{"formula": "K2Ce(PO4)2", "sg": "#141", "lab value": "K2Ce(PO4)2 (P21/c): band gap 2.46 eV (optical absorption)", "xc": "rVV10", "computed E_g^dir [eV]": 1.44}
{"formula": "PbFe12O19", "sg": "P63/mmc", "xc": "r2SCAN+D3", "remark": "D3 may have made this false", "computed E_g^dir [eV]": 1.21}
{"formula": "tantalum(V) chloride", "sg": "#12", "xc": "r2SCAN0", "computed E_g^dir [eV]": 5.05}
{"formula": "lawsonite (CaAl2Si2O7(OH)2·H2O)", "sg": "#63", "xc": "B3LYP", "computed E_g^dir [eV]": 7.41}
{"formula": "Ba2GdInSe5", "sg": "#36", "lab value": "band gap 2.24 eV (diffuse reflectance)", "xc": "r2SCAN+D3", "computed E_g^dir [eV]": 1.59}
{"formula": "RuGa2", "sg": "#70", "xc": "r2SCANh", "computed E_g^dir [eV]": 1.59}
{"formula": "pyrochlore silver metaantimonate", "lab value": "optical gap 2.3 eV (at room temperature, by spectroscopic ellipsometry, on a polished pressed pellet)", "xc": "r2SCAN+D4", "computed E_g^dir [eV]": 0.99}
{"formula": "trinickel tellurate", "sg": "#146", "lab value": "optical gap 2.6 eV (roughly, the onset of strong interband transitions, at 4.2 and 300 K, from optical transmittance, on a single crystal)", "xc": "r2SCAN0", "computed E_g^dir [eV]": 5.08}
{"formula": "olivine lithium ferrophosphate", "xc": "LAK", "computed E_g^dir [eV]": 1.50}
{"formula": "CaMg2Bi2", "sg": "P-3m1", "case": "on the r2SCAN+rVV10 structure", "xc": "B3LYP", "computed E_g^dir [eV]": 1.60}
{"formula": "Rb2In2(Te4O10)(TeO3)2", "sg": "#2", "case": "at the r²SCAN equilibrium geometry", "xc": "an optimally tuned hybrid with spin-orbit coupling", "computed E_g^dir [eV]": 5.25}
{"formula": "NaSb", "sg": "#14", "lab value": "band gap 0.8 eV (monoclinic, approximate)", "xc": "HSE06+D3", "computed E_g^dir [eV]": 1.13}
{"formula": "tetragonal thallium indium telluride", "sg": "#140", "xc": "AM05", "computed E_g^dir [eV]": 0.53}
{"formula": "Ca2Mg5Si8O22(OH)2", "sg": "#12", "xc": "PBE0", "computed E_g^dir [eV]": 7.60}
{"formula": "O3-lithium cobaltate", "case": "DFT+U geometry obtained with the r2SCAN functional", "xc": "G₀W₀@PBE", "computed E_g^dir [eV]": 2.13}
{"formula": "NaBaP3O9", "sg": "#19", "xc": "LAK", "computed E_g^dir [eV]": 6.24}
{"formula": "iron(II) metasilicate", "sg": "#61", "xc": "r2SCANh", "computed E_g^dir [eV]": 2.49}
{"formula": "2H-WSe2", "sg": "P63/mmc", "case": "on the r2SCAN+rVV10 structure", "lab value": "smallest direct gap 1.69 eV (as the energy of the A exciton, extrapolated to 0 K, by reflectance contrast spectroscopy, on a flake 20 nm thick)", "xc": "QSGW", "computed E_g^dir [eV]": 1.96}
{"formula": "NaCl-type barium monoselenide", "lab value": "smallest direct gap 3.66 eV (NaCl structure, 2 K, at X)", "xc": "AM05", "computed E_g^dir [eV]": 2.15}
{"formula": "Ruddlesden-Popper distrontium titanate", "xc": "HSEsol", "computed E_g^dir [eV]": 3.73}
{"formula": "antifluorite dimagnesium silicide", "lab value": "smallest direct gap 2.17 eV (roughly, at 77 K, by reflectivity)", "xc": "r2SCAN+D3", "computed E_g^dir [eV]": 2.48}
{"formula": "Ba2GdNbO6", "sg": "I4/m", "xc": "HSE06", "computed E_g^dir [eV]": 4.61}
{"formula": "Cs2CdSn3Se8", "sg": "P212121", "case": "on the r2SCAN+rVV10 structure", "lab value": "band gap 2.16 eV (orthorhombic)", "xc": "r2SCANh", "computed E_g^dir [eV]": 2.07}
{"formula": "Cs2CrO4", "sg": "Pnma", "xc": "B3LYP", "computed E_g^dir [eV]": 4.99}